W2MoO9 (Cmmm), +3% biaxial strain in the (001) plane
functional: PET-OMat-S (machine-learned potential)
atomic volume: 16.4 Å3/atom

ScBiO2Se (I4mm)
functional: PBE
atomic volume: 17.1 Å3/atom

sulfur (S) (Cmmm)
functional: SevenNet-l3i5 (machine-learned potential)
atomic volume: 17.0 Å3/atom
experimental value: S (Fddd): volume = 25.52 Å³/atom (diffraction)

Ag3Cu3Sn2 (Pmm2)
functional: r2SCAN
atomic volume: 16.6 Å3/atom

GaInAsSb (R3m)
functional: PBEsol
atomic volume: 28.4 Å3/atom

MoIr (R-3m)
functional: PBE
atomic volume: 15.1 Å3/atom
experimental value: MoIr (Pmma): volume = 14.64 Å³/atom (diffraction)

MgZnO2 (Cm), -1% strain applied along the [100] axis
functional: PET-OMat-S (machine-learned potential)
atomic volume: 12.3 Å3/atom

Sr3SiSe (P3m1), under 4 GPa
functional: PBEsol
atomic volume: 29.2 Å3/atom

Mo6AgS8 (R-3)
functional: LDA
atomic volume: 17.2 Å3/atom

HfZr3N4 (P4/mmm), (001)-plane biaxial strain: -2.4%
functional: PBE
atomic volume: 11.6 Å3/atom

GeSiO4 (C2), +1.5% biaxial strain in the (001) plane
functional: PBE
atomic volume: 16.6 Å3/atom

Mn4Ni3Pd (Im-3m)
functional: LDA
atomic volume: 11.7 Å3/atom

Mg6ZnSe7 (R-3m)
functional: PBE
atomic volume: 20.7 Å3/atom

alpha-Zr (P63/mmc)
functional: PBEsol
atomic volume: 22.4 Å3/atom
experimental value: volume = 23.28 Å³/atom (diffraction)

In4P3As (Cm)
functional: GFN1-xTB (tight binding)
atomic volume: 26.9 Å3/atom

TiMoS4 (P-6m2), under 2 GPa
functional: GFN1-xTB (tight binding)
atomic volume: 17.0 Å3/atom